Within DFT-PBE, Ba2SrPBi (P4/mmm) is found to have a formation enthalpy of -0.95 eV atom⁻¹.

In3P2As (Imm2) was studied in PBE+D2 (remark: doubtful: the gap is so narrow that the bands may be inverted), where its directional harmonic mean hole mass ⟨1/m_h*⟩⁻¹ equals 0.064 m0.

cubic perovskite BaRuO3 was studied in PET-OMat-S (machine-learned potential), where its incompressibility equals 151 GPa.

Within HSEsol, PbTiO3 (R3m) is found to have a calculated bandgap energy of 3.30 eV.

fluorite HfO2 (4 GPa) was studied in DFT-PBE, where its frequency of the lowest Γ-point optical mode (negative values denote imaginary frequencies) equals 241.4 cm^-1 and its mean high-frequency relative permittivity equals 5.237. In the lab, HfO2 (phase not stated) at ambient pressure shows an electronic permittivity of 4 (from refractive index squared).

Within PBE+D3(BJ), P (Cmce) (biaxially strained by +0.5% in the (010) plane) is found to have an electronic DOS in a window of about ±0.2 eV centered on the Fermi energy of 0.041 states/eV per atom, an E_strained − E_unstrained of 0.393 meV/atom and an average in-plane stress (σ_xx + σ_yy)/2 (tensile > 0) of 0.818 GPa.

K2BrI (P4/mmm) was studied in DFT-PBE, where its total (electronic + ionic) dielectric constant equals 12.2.

Sn3S2Se (C2/c) was studied in DFT-PBE, where its ΔE relative to the Immm configuration equals -0.509 meV/atom.

Within DFT (LDA), MgHf2O5 (Cmcm) (5 GPa) is found to have an effective mass of electrons of 1.49 m0.

Within MEAM (force field), D022 VPd3 (biaxially strained by -2.4% in the (001) plane) is found to have an atomic volume of 14.4 Å³ per atom. Experiment gives unstrained VPd3 (I4/mmm) a volume of 14.34 Å³/atom (diffraction).

A15 Ti3Au was studied in DFT (LDA), where its electronic DOS in a window of about ±0.2 eV centered on the Fermi energy equals 1.006 states/eV per atom.

Within DFT-PBE, Nb2CrSi6 (C222) is found to have a formation enthalpy of -0.44 eV atom⁻¹.

CaMnO3 (Pm-3m) (at 2.5 GPa) was studied in DFT-r2SCAN, where its highest spin moment of any atom equals 2.639 Bohr magnetons. Measurements on CaMnO3 (perovskite, Pnma) at ambient pressure find an ordered moment of 2.6 μB (for Mn, neutron diffraction).

Mg2CdZnO4 (P3m1) (+4.5% [1-100]/[0001] shear strain) was studied in DFT-PBEsol, where its E_strained − E_unstrained equals 2.516 meV/atom and its shear stress equals 1.403 GPa.

BaPO3 (P2_1/c) (+3% uniaxial strain parallel to [100]) was studied in HSE06@PBE, where its calculated direct band gap equals 6.549 eV.

Sb3TeSe2 (P-3m1) (on the lattice of Bi3TeSe2) was studied in PBE+D3(BJ), where its mean distance to the closest neighbouring atom equals 2.933 Å and its average of the 6 shortest interatomic distances from the Sb site equals 3.084 Å.

Within MACE-MPA-0+D3(BJ) (machine-learned potential), Al4Sb3As (P-43m) is found to have an atomic volume of 27.2 Å³ per atom.

Within DFT-PBEsol, Pr2MgSnO6 (P4/mmm) (10 GPa) is found to have an atomic volume of 11.7 Å³ per atom.

Within RPBE, MoSi2-type Hf2Cu (+2.4% axial strain along [001] at fixed cross-section) is found to have an electronic DOS in a window of about ±0.2 eV centered on the Fermi energy of 0.493 states/eV per atom and a ⟨v_F⟩ of 4.012 10⁵ m/s.

Within DFT-r2SCAN, a 2D sheet of W2Se3Te (+2.25% in-plane uniaxial strain perpendicular to the shortest lattice vector) (remark: doubtful) is found to have an electron affinity χ of 4.01 eV.

Within TPSS, rock-salt HfN (Fm-3m) (remark: without LO-TO splitting) is found to have a highest phonon wavenumber at q = 0 (without LO–TO splitting) of 508 cm^-1.

AlTaO4 (Cmmm) (-1% biaxial strain in the (100) plane) was studied in DFT-PBEsol, where its atomic volume equals 10.2 Å³ per atom. Experiment gives unstrained AlTaO4 (C2/m) a volume of 11.73 Å³/atom (diffraction).

18R-ZnS (R3m) (+1% biaxial strain in the (0001) plane) was studied in DFT-PBE, where its calculated bandgap energy equals 1.95 eV. As measured, unstrained ZnS (zinc blende, F-43m) has a band gap of 3.68 eV (direct, bulk).

Within DFT-PBEsol, a 2D sheet of Sb2O3 is found to have a mean distance to the closest neighbouring atom of 2.041 Å, a height difference Δz between the highest and lowest atoms of 2.751 Å, a lattice constant a of 3.405 Å, a lattice parameter b of 9.361 Å and an average first-shell bond length around the O site of 2.094 Å.